With PBEsol+DMFT, we obtain for rhombohedral O8 Pd3 (R-3, #148) a theoretical band gap of 0.00 eV.

With r2SCAN, we obtain for trigonal Cr1 O6 Rh1 Tl1 (P312, #149) (remark: doubtful) a volume of 11.6 Å³/atom.

Calculations on cubic Xe (Im-3m, #229) with SCAN+rVV10 yield an energy relative to the fcc structure of 10.56 meV/atom.

Calculations on monoclinic S8 Sn2 Ti1 Zr1 (C2/m, #12) with PET-OMAD-S (machine-learned potential) yield a volume of 22.0 Å³/atom.

Calculations on ScMn3Cu12 (P4/mmm) with MACE-MPA-0 (machine-learned potential) (remark: not the ground state; without LO-TO splitting) yield a highest zone-center phonon of 240 cm-1.

Calculations on Co2NiCu2Al5 (Cm) (on the lattice of Ru2NiCu2Al5) with optB86b-vdW yield a density of states within about 0.2 eV of the Fermi level of 0.510 states/eV per atom.

Calculations on monoclinic Hf1 In1 N4 Ti2 (P2/m, #10) (+2.25% shear, axes [001] and [010]) with OFR2 yield a density of states within about 0.2 eV of the Fermi level of 0.485 states/eV per atom.

With LDA, we obtain for tetragonal CaTiO3 a theoretical smallest direct gap of 2.259 eV. Measurements on CaTiO3 (orthorhombic perovskite, Pnma) find a smallest direct gap of 3.5 eV (Gamma-Gamma, approximate).

With SCAN, we obtain for monoclinic Ba1 Ca2 Ge4 Sr1 Zn4 (C2/m, #12) (remark: doubtful: it includes the strain energy of another functional's geometry) a formation energy of -0.58 eV/atom.

With HSE06+D3, we obtain for triclinic Ag1 Ga1 P2 S5 Se1 (P1, #1) (remark: doubtful) a hole mass (harmonic mean over directions) of 1.008 m_e.

Calculations on tetragonal Co1 Rh1 Ti1 Tl1 (I-4m2, #119) with HSE06 yield a theoretical band gap of 0.00 eV.

With M06-HF, we obtain for stannite Cu2ZnSiTe4 a theoretical smallest direct gap of 6.038 eV. When it is measured, the band gap is 1.47 eV (tetragonal).

With PBEsol, we obtain for Hf2NiAl3 (R-3m) a theoretical band gap of 0.00 eV.

With BLYP, we obtain for tetragonal Ag1 C1 Mn1 Sc2 (P4/mmm, #123) (+2.25% shear, axes [001] and [110]) a density of states within about 0.4 eV of the Fermi level of 0.740 states/eV per atom, a largest spin moment on one atom of 2.316 μB, an energy relative to the unstrained cell of 1.282 meV/atom and a shear stress of 1.083 GPa.

Calculations on trigonal Ba1 Se3 Ti1 (P3m1, #156) with HSE06 yield a theoretical smallest direct gap of 1.288 eV. When Ba1 Se3 Ti1 (P31c) is measured, the band gap is 0.2 eV (lowest absorption edge in polarised infrared transmission).

With MACE-MPA-0 (machine-learned potential), we obtain for Mn3Sn (P63/mmc) a volume of 13.9 Å³/atom.

With PBEsol, we obtain for ZrGa2-type TiAl2 ((100) plane strained biaxially by +2.25%) a volume of 16.0 Å³/atom. In the lab, unstrained TiAl2 (Cmmm) shows a volume of 16.09 Å³/atom (diffraction).

Calculations on monoclinic Ge3 Pt4 Si1 (Pm, #6) with r2SCAN yield a density of states within about 0.2 eV of the Fermi level of 0.232 states/eV per atom.

Calculations on Zn4O3S (I-42m) (-1.6% uniaxial strain along [110]) with HSE06 yield a lattice constant a of 4.774 Å, a lattice constant c of 9.558 Å, a density of 5.208 g/cm³, a mean distance to the nearest neighbour of 2.033 Å, a shortest distance from O to its first shell of neighbours of 1.992 Å and a longest distance from O to its first shell of neighbours of 2.019 Å.

Calculations on monoclinic Lu1 Se4 Ta1 (P2/c, #13) with MACE-MPA-0 (machine-learned potential) yield a bulk modulus of 53 GPa.

With PBEsol, we obtain for cubic Ga1 Mn4 Nb4 Ni4 Zn3 (P-43m, #215) a density of states within about 0.4 eV of the Fermi level of 0.853 states/eV per atom, a shear modulus (Hill average) of 57.07 GPa, a Young's modulus (Hill average) of 156.8 GPa, an elastic constant C11 of 243.6 GPa, an elastic constant C12 of 187.5 GPa and an elastic constant C44 of 91.49 GPa.

With HSE06, we obtain for tetragonal Al2 La4 O1 (I4/mmm, #139) a density of states within about 0.2 eV of the Fermi level of 0.512 states/eV per atom, a shear modulus (Hill average) of 26.28 GPa, a Young's modulus (Hill average) of 68.12 GPa, an elastic constant C11 of 116.5 GPa, an elastic constant C12 of 38.06 GPa and an elastic constant C13 of 33.57 GPa.

Calculations on Ti6N6TeS2 (P-31m) with r2SCAN yield a formation energy of -1.46 eV/atom.

Calculations on rhombohedral C2 K1 O6 Tl1 (R-3, #148) with r2SCAN yield a median energy of the optical transitions of 8.266 eV.

Calculations on monoclinic Cu2 Ga4 In1 (C2/m, #12) ((100) plane strained biaxially by +3%) with vdW-DF-cx yield a density of states within about 0.2 eV of the Fermi level of 0.337 states/eV per atom.

With HSE06, we obtain for AgYF4 (P4/mmm) a volume of 14.5 Å³/atom.

Calculations on hexagonal Hf1 Si1 V1 (P-62m, #189) with r2SCAN+SOC yield a density of states within about 0.2 eV of the Fermi level of 0.921 states/eV per atom, a largest spin moment on one atom of 1.216 μB and a largest orbital moment on one atom, in size of 0.072 μB.

Calculations on CaLa2O4 (Cmcm) with SevenNet-l3i5 (machine-learned potential) (remark: without LO-TO splitting) yield a highest zone-center phonon of 498 cm-1.

Calculations on orthorhombic Cs1 K1 Pb1 Zn1 (Ama2, #40) with TASK yield an electron effective mass of 0.94 m_e.

Calculations on Sc6CoNi (Pmmm) with r2SCAN yield a density of states within about 0.2 eV of the Fermi level of 0.762 states/eV per atom, a spin polarisation near the Fermi level of 46.48 % and a largest spin moment on one atom of 1.276 μB.

Calculations on MnFe4Pt3 (Pm) (-1% biaxial strain in the (001) plane) with PBEsol yield a magnetic moment of 0.00 μB/atom.

With GW (G₀W₀@PBE), we obtain for rhombohedral As1 S3 Tl3 (R3m, #160) ((0001) plane strained biaxially by +0.8%) a theoretical smallest direct gap of 1.310 eV.